Simulation summary

Pb<sub>2</sub>ZrTiO<sub>6</sub> (Pmm2), neutral oxygen vacancy (V<sub>O</sub>) (next to 2 Zr), cell size N<sub>atoms</sub> = 30 by r2SCAN0 (remark: doubtful) → calculated largest gap near E<sub>F</sub> 2.293 eV
SnGe<sub>3</sub>Si<sub>2</sub>N<sub>8</sub> (Pm), aluminum on the silicon site (Al<sub>Si</sub>) (site 1 of 2), 1 of 4 replaced by HSE06 → calculated largest gap near E<sub>F</sub> 2.600 eV, calculated electronic gap between occupied and empty levels 0.000 eV, total spin magnetic moment of the cell 1 Bohr magnetons, maximum site-projected spin moment 0.292 Bohr magnetons
Al<sub>3</sub>As<sub>2</sub>Sb (P3m1), phosphorus on the arsenic site (P<sub>As</sub>) (site 1 of 2), 1 of 8 replaced by HSE06 → calculated largest gap near E<sub>F</sub> 1.366 eV, calculated electronic gap between occupied and empty levels 1.366 eV
Ba<sub>2</sub>LaTaO<sub>6</sub> (C2/m), neutral tantalum self-interstitial (Ta<sub>i</sub>), cell size N<sub>atoms</sub> = 30 by PBE → calculated largest gap near E<sub>F</sub> 1.731 eV, calculated electronic gap between occupied and empty levels 0.000 eV
Ga2AlN3 (P63mc), Hg substituting for Ga (site 1 of 2), 1 in 12 by PBE+D3(BJ) → calculated largest gap near E<sub>F</sub> 1.648 eV, calculated electronic gap between occupied and empty levels 0.000 eV; vs measured: Ga2AlN3 (alloy, P63mc): band gap 4.09 eV (film, photoluminescence peak)
4H-ZnS (P63mc), under +2.4% of biaxial strain in the (0001) plane by HSE06 → calculated largest gap near E<sub>F</sub> 3.042 eV, calculated electronic gap between occupied and empty levels 3.042 eV; vs measured: unstrained ZnS (4H, P63mc): band gap 3.85 eV
InGaAlAs3 (P3m1) by HSE06 → calculated largest gap near E<sub>F</sub> 0.799 eV, calculated electronic gap between occupied and empty levels 0.799 eV
Al6N5P (Cm) by SCAN → calculated largest gap near E<sub>F</sub> 1.122 eV, calculated electronic gap between occupied and empty levels 1.122 eV